DFT results

| Compound | Space group | Case | experimental value | Theory | Result |
|---|---|---|---|---|---|
| Ge1 Sn1 | Pm, no. 6 | strained +1.12% in shear between [010] and [001] | - | vdW-DF-cx | density of states within about 0.4 eV of the Fermi level 0.086 states/eV per atom; energy relative to the unstrained cell 0.307 meV/atom; shear stress 0.288 GPa |
| N2 Nb1 Ta1 | P3m1, no. 156 | at p = 2.5 GPa | - | r²SCAN+rVV10 | density of states within about 0.4 eV of the Fermi level 0.266 states/eV per atom |
| NiFe2O4 | Fd-3m | at 5 GPa | NiFe2O4 (inverse spinel, Fd-3m) at ambient pressure: ordered moment 4.73 μB (for Fe, octahedral B site, neutron diffraction) | PBEsol | density of states within about 0.4 eV of the Fermi level 0.812 states/eV per atom; spin polarisation near the Fermi level -83.26 %; largest spin moment on one atom 1.279 μB |
| Ge4 Mo1 V1 | P2_1/m, no. 11 | - | - | PBE | density of states within about 0.4 eV of the Fermi level 0.461 states/eV per atom |
| Co7 Ge6 Sc4 | Im-3m, no. 229 | uniaxial strain ε = +0.8% along [111] | - | rev-vdW-DF2 | density of states within about 0.4 eV of the Fermi level 0.581 states/eV per atom |
| Br1 Mn2 P1 | Cm, no. 8 | - | - | PBEsol | density of states within about 0.4 eV of the Fermi level 0.412 states/eV per atom; largest spin moment on one atom 3.689 μB |
| As4SeS | Pc | at 3 GPa | - | LDA | density of states within about 0.4 eV of the Fermi level 0.321 states/eV per atom |
| In3V3As8 | Pm | - | - | PBEsol | density of states within about 0.4 eV of the Fermi level 0.574 states/eV per atom; spin polarisation near the Fermi level 3.34 %; largest spin moment on one atom 0.480 μB |
| Cr2 N8 Ta5 W1 | C2/m, no. 12 | ferromagnetic configuration | - | PBE | density of states within about 0.4 eV of the Fermi level 0.424 states/eV per atom; spin polarisation near the Fermi level -0.98 %; largest spin moment on one atom 0.723 μB |
| Mo1 Pt2 Se8 Ta1 | P-6m2, no. 187 | uniaxial strain ε = +1.6% along [1-100] | - | LDA | density of states within about 0.4 eV of the Fermi level 0.551 states/eV per atom |
| Al10 Ni3 Rh2 | P4/mmm, no. 123 | +1.5% (001) biaxial strain | - | revPBE | density of states within about 0.4 eV of the Fermi level 0.412 states/eV per atom |
| Hf1 S2 Se2 W1 | P3m1, no. 156 | at p = 0.5 GPa | - | optB88-vdW | density of states within about 0.4 eV of the Fermi level 0.186 states/eV per atom |
| Hf5Zr3N8 | Cm | -3% uniaxial strain along [010] | - | AM05 | density of states within about 0.4 eV of the Fermi level 0.286 states/eV per atom |
| C2 N5 Ti6 V1 | R3m, no. 160 | +1.5% (0001) biaxial strain, out-of-plane dimension fixed | - | PBE | density of states within about 0.4 eV of the Fermi level 0.407 states/eV per atom |
| Ti7NiSi8 | Pm | - | - | LDA | density of states within about 0.4 eV of the Fermi level 0.594 states/eV per atom |
| C3 Nb1 Ta1 Ti1 | P-3m1, no. 164 | - | - | LDA | density of states within about 0.4 eV of the Fermi level 0.315 states/eV per atom |
| Hf2 O8 Ti1 W1 | Pmmm, no. 47 | uniaxial strain ε = +1.6% along [100] | - | PBEsol | density of states within about 0.4 eV of the Fermi level 0.383 states/eV per atom; spin polarisation near the Fermi level 24.69 %; largest spin moment on one atom 0.625 μB; energy relative to the unstrained cell 2.959 meV/atom; uniaxial stress, positive in tension 5.173 GPa |
| Mo3TiS5Se3 | P3m1 | on the lattice of Hf3TiS5Se3 | - | LDA | density of states within about 0.4 eV of the Fermi level 0.873 states/eV per atom |
| Al3 Co1 Cu1 Ni1 | Pm, no. 6 | -1.5% (010) biaxial strain | - | PBE | density of states within about 0.4 eV of the Fermi level 0.376 states/eV per atom; spin polarisation near the Fermi level -7.73 %; largest spin moment on one atom 0.625 μB |
| Re1 Se8 W3 | P-6m2, no. 187 | - | - | optB86b-vdW | density of states within about 0.4 eV of the Fermi level 0.254 states/eV per atom; largest spin moment on one atom 0.001 μB |
| Co3 Ni1 Ru1 Si10 | Imm2, no. 44 | +3% (001) biaxial strain | - | LAK | density of states within about 0.4 eV of the Fermi level 0.340 states/eV per atom |
| K3 Nb1 Se9 Ta2 | P4/mmm, no. 123 | - | - | PBE | density of states within about 0.4 eV of the Fermi level 0.407 states/eV per atom |
| MnCo2NiAl4 | Cmmm | - | - | PBE | density of states within about 0.4 eV of the Fermi level 0.519 states/eV per atom; spin polarisation near the Fermi level -28.21 %; largest spin moment on one atom 1.375 μB |
| Mn3 N1 Sn1 | R-3m, no. 166 | - | Mn3 N1 Sn1 (Pm-3m): ordered moment 2.5 μB (powder, for Mn, 250 K, neutron diffraction) | PBE | density of states within about 0.4 eV of the Fermi level 0.678 states/eV per atom; largest spin moment on one atom 2.637 μB |